Formula; Space group; Case; Functional; Remark; Result; experiment
In4SeS3; Cm; -; HSE06+D3(BJ); -; lowest optical phonon at the zone centre (negative if imaginary) 46.82 cm⁻¹; -
KYO2; P63/mmc; -; DFT-PBEsol; without LO-TO splitting; top optical phonon 509 cm-1; -
CaF2; P42/mnm; -; r2SCAN+D4; -; volume 15.7 Å³/atom; CaF2 (Fm-3m): volume = 13.59 Å³/atom (diffraction)
A-type Y2O3; P-3m1; +3.6% shear strain between [0001] and [11-20]; sX-LDA; -; calculated smallest direct gap 5.657 eV; unstrained Y2O3 (Ia-3): band gap = 5.6 eV (approximate value)
PbCd3Se2S2; C2; -; DFT-PBEsol; -; "lattice constant a 13.37 Å; lattice constant b 5.865 Å; lattice constant c 6.227 Å; density 5.645 g/cm³; mean distance to the nearest neighbour 2.590 Å; β of the conventional cell 112.5 °"; -
Cu2TlAlS4; I-42m; -; DFT-PBEsol; doubtful; lattice thermal conductivity along the c axis at 300 K 5.230 W/(m K); -
AgAuCuSbTe4; P222; -; r2SCAN+SOC; doubtful: it includes the strain energy of another functional's geometry; energy of formation 0.04 eV/atom; -
Pb4SnSTe4; R-3m; -1% biaxial strain in the (10-10) plane; DFT-r2SCAN; -; calculated smallest direct gap 0.647 eV; -